## MoSSe [P-6m2]
PBEsol results
calculated E_gap: 0.66 eV
observed: MoSSe (P3m1): band gap 1.96 eV (film, 1 layer, 13 K, scanning tunnelling spectroscopy)

## KLaSn2O6 [P4/mmm]
PBE results
remark: doubtful: it includes the strain energy of another functional's geometry
formation energy per atom: -2.08 eV/atom

## Cd3MgS2Te2 [P3m1]
PBE0 results
calculated E_gap: 1.75 eV

## As2Ga4PSb [R3m]
LDA results
remark: doubtful
electronic density of states near the Fermi level (within about 0.2 eV): 0.022 states/eV per atom

## Fe6Ta5V2 [R-3m]
PBE results
magnetic moment per atom: 0.52 μ_B/atom

## indium monotelluride-II, -1.2% biaxial strain in the (001) plane
PBEsol results
electronic density of states near the Fermi level (within about 0.2 eV): 0.441 states/eV per atom
average vF: 10.32 10⁵ m/s
E(ε) − E(0): 2.922 meV/atom
average of the two in-plane principal stresses (tension taken as positive): -1.288 GPa

## AlGaIn2S6 [P-6m2], at 1 GPa
LAK results
remark: doubtful
mh* (harmonic average over directions): 1.148 m_e

## ScInGaN3 [Cm], +1.6% biaxial strain in the (100) plane, other dimensions held
PET-OMAD-S (machine-learned potential) results
E(ε) − E(0): 7.240 meV/atom
average of the two in-plane principal stresses (tension taken as positive): 5.141 GPa

## HfMo2N3 [P63/mmc]
PET-OMat-S (machine-learned potential) results
formation energy per atom: -0.75 eV/atom

## tantalum diselenide (TaSe2) [P6_3/mmc], -0.75% biaxial strain in the (0001) plane
PBE+D3(BJ) results
lowest optical phonon frequency at Γ (imaginary shown as negative): 18.78 1/cm

## CoFeSi4 [P4/mmm]
MACE-MPA-0 (machine-learned potential) results
V/N: 13.0 Å³/atom

## LaMn3Si2 [P6/mmm], spins ferromagnetic
PBEsol results
magnetic moment per atom: 0.87 μ_B/atom

## AuCo2FeNi4 [Pmm2], -1% biaxial strain in the (100) plane
PBEsol results
unit-cell edge length a: 3.622 Å
b: 3.564 Å
lattice constant c: 6.957 Å
crystal density: 11.20 g/cm^3
mean nearest-neighbour distance: 2.450 Å
shortest Ni–X distance (X in the first shell): 2.425 Å

## Hf3MgO10Sr4 [I-4m2]
PBE results
remark: doubtful: it includes the strain energy of another functional's geometry
formation energy per atom: -2.93 eV/atom

## GaInLi2O4 [P2/m]
MACE-MPA-0 (machine-learned potential) results
remark: without LO-TO splitting
top zone-centre optical mode: 539 1/cm

## C3NbSi2 [P3m1]
SevenNet-0 (machine-learned potential) results
shear modulus (VRH average): 79.60 GPa
polycrystalline Young's modulus (Hill): 210.2 GPa
elastic stiffness coefficient c11: 311.5 GPa
elastic stiffness coefficient c12: 126.5 GPa
elastic stiffness coefficient c13: 133.5 GPa
elastic stiffness coefficient c33: 345.5 GPa

## CaCuS2 [P4/mmm]
PBEsol results
crystal density: 3.632 g/cm^3
mean nearest-neighbour distance: 2.438 Å
unit-cell edge length a: 4.547 Å
lattice constant c: 3.710 Å
mean distance between the sulfur site and the 2 closest atoms: 2.273 Å

## monoclinic Cr3Te4, no spin
r2SCAN results
electronic density of states near the Fermi level (within about 0.4 eV): 0.878 states/eV per atom

## Co6Fe7Ni [P2/m], -0.5% biaxial strain in the (001) plane
r2SCAN results
calculated E_gap: 0.00 eV

## alpha-sodium disulfide, -1% uniaxial strain along [1-100]
HSE06@PBE results
calculated direct band gap: 2.724 eV

## ordered InTe0.5Se0.5 [R3m]
PBE+D3(BJ) results
unit-cell edge length a: 4.184 Å
lattice constant c: 25.40 Å
crystal density: 5.641 g/cm^3
mean nearest-neighbour distance: 2.755 Å

## AgInNi2 [P-6m2], +1.5% biaxial strain in the (0001) plane
MACE-MPA-0 (machine-learned potential) results
V/N: 17.0 Å³/atom

## dhcp aluminum, at 6 GPa
optB88-vdW results
electronic density of states near the Fermi level (within about 0.2 eV): 0.387 states/eV per atom
average vF: 13.11 10⁵ m/s

## HfNbSe4 [P2/m]
LDA (VWN) results
electronic density of states near the Fermi level (within about 0.2 eV): 0.430 states/eV per atom